DFT results

crystal	space group	system	method	remark	result	lab value
HfBa7N6	Pbcn, No. 60	-	r2SCAN+rVV10	-	enthalpy of formation -0.9 eV/atom	-
MgY2BaO5	Immm, No. 71	-	hybrid DFT (HSE06)	-	calculated E_g (direct) 4.47 eV	-
PdNi2	Immm, No. 71	-	DFT (r2SCAN)	-	atomic volume 12 Å^3/atom	-
SiCCl3F3	P21/c, No. 14	-	hybrid DFT (HSE06)	-	atomic volume 31 Å^3/atom	SiCCl3F3 (C2/m): volume 21.24 Å³/atom (diffraction)
tin ditelluride	P-3m1, No. 164	-	vdW-DF3-opt2	-	net magnetization 0.0 Bohr magnetons per atom	-
eta-carbide-type Zn3Zr3O	-	-	r2SCAN+rVV10	-	shear modulus G 82 GPa; Young modulus 204 GPa	-
CsFeF3	C2/c	-	r2SCAN+U	-	net magnetization 0.3 Bohr magnetons per atom	CsFeF3 (6H hexagonal perovskite, P63/mmc): saturation moment per atom 0.262 μB (4.2 K)
Y2GaAs	Cmcm	(010) surface	RPBE	on the Y side of (010), next to Ga and Y	RPBE activation energy for CO2* dissociation 0.80 eV; RPBE transition-state energy for CO2 dissociation -0.86 eV	-
Ti5N2	C2/c	(100) surface	r2SCAN+rVV10	-	surface energy σ 2.6 J/m²	-
Os3W	P63/mmc, No. 194	(0001) facet	RPBE	-	N adsorption energy (RPBE) -1.01 eV	-
zircon lutetium vanadate	-	-	DD-r2SCANH with spin-orbit coupling	-	minimum direct energy gap less the fundamental gap with the dielectric-dependent hybrid DD-r²SCANH 0.00 eV	-
NbW7	P4/mmm	-	DFT (r2SCAN)	-	atomic volume 16 Å^3/atom	-
AlBa3P3	Cmce, No. 64	-	hybrid DFT (HSE06)	-	calculated bandgap energy 1.4 eV	-
Cd2MgTe3	Cc, No. 9	(33-1) facet	DFT (r2SCAN)	-	surface energy σ 0.3 J/m²	-
cubic scandium sesquioxide	Ia-3, No. 206	-	DFT (r2SCAN)	-	calculated bandgap energy 4.4 eV	band gap 6.0 eV (cubic)
Li2MgSnS4	Pmn21	-	r2SCAN+rVV10	-	mass per unit volume 2.70 g/cc; energy relative to competing phases 6 meV atom⁻¹; atomization energy per atom 3.82 eV/atom	-
MgLa3O	Pm-3m, No. 221	-	DFT (r2SCAN)	-	shear modulus G 34 GPa; Young modulus 86 GPa	-
NbTi4N4	I4/m, No. 87	(001) facet	DFT (r2SCAN)	on (001), next to Ti	r2SCAN activation energy for dissociation of adsorbed NH3 1.04 eV; r²SCAN barrier height E_b for dissociative chemisorption of gaseous NH3 0.18 eV; transition-state (TS) energy for NH3 splitting at the r2SCAN level 0.184 eV	-
Ta5ZrC6	C2/m, No. 12	(131) facet	DFT (r2SCAN)	-	work function Φ 3.4 eV	-
tantalum(III) nitride	P-62m, No. 189	isolated Si solute atom	DFT (PBEsol)	-	enthalpy of solution of Si substituting for N 4.23 eV; N-site substitutional solution enthalpy of Si at solute saturation 5.02 eV; relaxation volume of Si on the N site 12.7 Å^3	-
BiGa16As11P4	I-42m, No. 121	-	r2SCANh	-	bandgap calculated with spin–orbit coupling (SOC) 1.27 eV; mass per unit volume 5.26 g/cc; energy relative to competing phases 23 meV atom⁻¹	-
NiCo4Zr5	P4/mmm, No. 123	(001) facet	DFT (r2SCAN)	-	r²SCAN adsorption energy E_ads of molecularly adsorbed H2O -0.86 eV	-
Zn2CaF6	Pbcn, No. 60	-	r2SCAN+rVV10	-	mass per unit volume 4.39 g/cc; energy relative to competing phases 10 meV atom⁻¹; atomization energy per atom 4.38 eV/atom	-
SmMgCo	Cmcm	(010) surface	DFT (r2SCAN)	-	surface energy σ 0.8 J/m²	-
Al4La	I4/mmm, No. 139	(103) facet	DFT (r2SCAN)	-	work function Φ 4.0 eV	-
HfSc4N5	I4/mmm, No. 139	neutral nitrogen vacancy, nitrogen-rich environment	DFT (r2SCAN)	-	E_form 4.4 eV	-
chalcopyrite BeGeP2	-	-	a search for surface states (r2SCAN)	may differ on a face or cut of like energy	calculated extent of unoccupied surface states into the band gap 0.44 eV; calculated band gap narrowing due to occupied surface states 0.00 eV; calculated total extent of surface states into the band gap 0.44 eV	-
YLiSiO4	P21/c, No. 14	-	DFT (r2SCAN)	-	atomic volume 12 Å^3/atom	-
VMgO3	P-1, No. 2	-	r2SCAN+U	-	enthalpy of formation -2.7 eV/atom	-
Cu2SrO2	I41/amd, No. 141	-	DFT (r2SCAN)	-	high-frequency dielectric constant ε_∞ 5.56; min. optical phonon freq. (Γ point) 57 cm^-1; ω_max(Γ) with LO–TO splitting 653 cm^-1	-
Pd5S8	F-43m, No. 216	-	DFT (r2SCAN)	-	atomic volume 19 Å^3/atom	-
CaZn2Te3	Cc	-	DD-RSH-CAM with spin-orbit coupling	-	calculated E_g^dir − E_g (DD-RSH-CAM) 0.00 eV	-